DFT results

DFT-PBEsol predicts that the point defect Cr_V in VFeN2 (space group P-4m2) (1 in every 8 substituted) has an a of 3.052 Å, a c of 4.220 Å, a doped-site bond distance d_avg, averaged over the 4 nearest neighbours of 1.845 Å and a lattice volume change on a per-atom basis of -0.504 %. PET-OMAD-S (machine-learned potential) predicts that In2Al3As4Sb (space group Cm) has an incompressibility of 58 GPa. DFT (LDA) predicts that the point defect Sn_Al (next to 6 Ni) in PtNi2CuAl6 (space group P3m1) (1 in every 18 substituted) (remark: doubtful: it includes the strain energy of another functional's geometry) has a ΔE_sub of 1.0 eV. SCAN gives Nb substituting for Mo in MoW3 (space group I4/mmm) (under +1% of biaxial strain in the (001) plane, 25% Nb) a DOS within ~0.4 eV of E_F of 0.422 states/eV per atom. MACE-MPA-0 (machine-learned potential) gives the (110) WGeSi surface (space group Cmcm) (12.1 Å slab) a specific surface energy of 1.9 J/m2. DFT (LDA) predicts that α-MnTe (space group P63/mmc) (remark: not the ground state; doubtful: it includes the strain energy of another functional's geometry) has a formation energy from the elements of 0.3 eV/atom. As measured, it has a formation enthalpy of -26.6 kcal/mol (298 K, calorimetry). SevenNet-0 (machine-learned potential) gives the point defect Sc_Zr in ZrNbS3Te (space group P3m1) (1 in every 4 substituted) (remark: doubtful: it includes the strain energy of another functional's geometry) a ΔE_sub of -0.4 eV. WC predicts that the (11-20) Ga4AlP4As surface (space group R3m) (5.8 Å slab) has an E_vac − E_CBM of 5.0 eV. HSE06@PBE gives the point defect v_S^{0} (site 1 of 3) in Zn4S3Se (space group P3m1) (32-atom supercell) a calculated largest energy gap near the Fermi level of 1.825 eV and a calculated highest occupied to lowest unoccupied eigenvalue gap of 1.825 eV. DFT-PBEsol predicts that L12 Pt3Fe (remark: not the ground state) has an a of 3.855 Å, a ρ_calc of 18.58 g cm⁻³, a mean NN distance of 2.726 Å and a closest atom–atom distance of 2.726 Å. When Pt3Fe (Pm-3m) is measured, a = 3.88 Å (L1_2) and the density is 18.42 g/cm³ (isoferroplatinum, calculated from X-ray cell). DFT-PBE predicts that the point defect La_Ba^{0} in Ba2LaCu2TaO8 (space group P4/mmm) (28-atom supercell) has a DOS within ~0.4 eV of E_F of 0.099 states/eV per atom. DFT-PBEsol gives Cs6OBr3Cl (space group R-3c) a C44 of 7.61 GPa, a maximum zone-centre phonon frequency ω_max of the modelled cell of 219.2 cm^-1, a Cs6OCl4–Cs6OBr4 mixing energy (R-3c endmembers as reference) of -5.418 meV/atom, a ν_VRH of 0.257, a longitudinal sound velocity v_l (polycrystalline) of 2.304 km/s and a S-wave velocity of the polycrystalline material of 1.318 km/s. DFT-PBE gives a (11-20)-oriented slab of CoNiSi4 (film thickness ~9 Å, {110}-oriented with respect to the parent cubic axes, Pt in place of the outermost Co) a DOS within ~0.2 eV of E_F of 0.277 states/eV per atom. PBE+D3(BJ) predicts that the point defect Ge_Se^{0} (site 1 of 3) in La3CuGeSe7 (space group P63) (24-atom cell, μ_i = μ_i(pure element)) (remark: doubtful: it includes the strain energy of another functional's geometry) has a formation enthalpy of 3.0 eV. DFT-PBEsol gives Hg substituting for Al in SrLaAlO4 (space group I4mm) (1 in 5) a net μ_spin per cell of 1 μB and a maximum local spin moment of 0.240 μB. AM05 predicts that the point defect v_Mg^{0} (site 4 of 7) in Mg14MoGa (space group Amm2) (32-atom supercell) has a DOS within ~0.4 eV of E_F of 0.550 states/eV per atom. DFT-PBEsol predicts that the point defect Ni_Fe (6-fold site) in Fe3Co3O8 (space group R-3m) (1 in every 6 substituted) (remark: doubtful) has an a of 5.689 Å, a c of 13.95 Å, a doped-site bond distance d_avg, averaged over the 6 nearest neighbours of 1.976 Å and a lattice volume change on a per-atom basis of 0.249 %. PBE+D3(BJ) gives the (110) zinc-blende CdO surface (10.9 Å slab) a calculated lowest direct bandgap of 0.466 eV. When bulk CdO (Fm-3m) is measured, the smallest direct gap is 2.28 eV. PBEsol0 gives the point defect In_Si in GeSi2N4 (space group I-42d) (with 25% indium) a calculated largest energy gap near the Fermi level of 2.547 eV, a calculated highest occupied to lowest unoccupied eigenvalue gap of 0.000 eV, a net μ_spin per cell of 1 μB and a maximum local spin moment of 0.189 μB. DFT-PBE predicts that the (010) surface of Nb2O5 (space group Pmmn) (19.3 Å film) has an E_vac − E_CBM of 4.5 eV. When Nb2O5 (phase not stated) is measured, the electron affinity is 4.25 eV (from conduction band minimum versus vacuum). HSE03 predicts that Co2SiO4 (space group Fd-3m) has a calculated band gap E_g of 0.0 eV. rev-vdW-DF2 predicts that Pt2S2SeTe (space group P3m1) has a DOS within ~0.4 eV of E_F of 0.263 states/eV per atom. PET-OMat-S (machine-learned potential) predicts that the (001) surface of HfTa2C3 (space group I4/mmm) (20.2 Å film) has a specific surface energy of 1.3 J/m2. DFT (LDA) gives the (110) surface of MnAu2Al (space group Fm-3m) (6.8 Å film) a net magnetization of 1.0 μB per atom. WC predicts that the point defect Ge_Ga in InGaAsSb (space group R3m) (1 in every 7 substituted) has a DOS within ~0.4 eV of E_F of 0.155 states/eV per atom. DFT-PBE gives Cd substituting for Mg in MgRuSn4 (space group I4/mcm) (1 in 4) an a of 6.867 Å, a c of 11.41 Å, a doped-site bond distance d_avg, averaged over the 10 nearest neighbours of 3.033 Å and a lattice volume change on a per-atom basis of 0.784 %. MEAM (force field) predicts that PdNi (space group P-3m1) has a softest optical mode frequency at q = 0 (negative if unstable) of 67.49 cm^-1. DFT-PBEsol predicts that the (100) Ni2GeSi surface (space group Pmn21) (8.5 Å slab) has a calculated band gap E_g of 0.0 eV. HSE06@PBE predicts that the (110) surface of zinc-blende ZnSe (space group F-43m) (6.1 Å film) has an E_vac − E_CBM of 3.5 eV. As measured, it has an electron affinity of 4.12 eV ((110) face, photoemission ionisation energy minus band gap). DFT-HSE06 gives an atomically thin sheet of BP (space group P63/mmc) (2 ML) an E_vac − E_CBM of 4.7 eV. PET-OMat-S (machine-learned potential) predicts that the point defect Ga_i^{0} in Ga2S2Te (space group I41md) (30-atom cell, μ_i = μ_i(pure element)) has a formation enthalpy of 1.1 eV. DFT-PBE predicts that the point defect v_Mg^{0} in Li11Mg (space group P-6m2) (48-atom supercell, Li-rich conditions) (remark: doubtful: it includes the strain energy of another functional's geometry) has a formation enthalpy of 0.6 eV.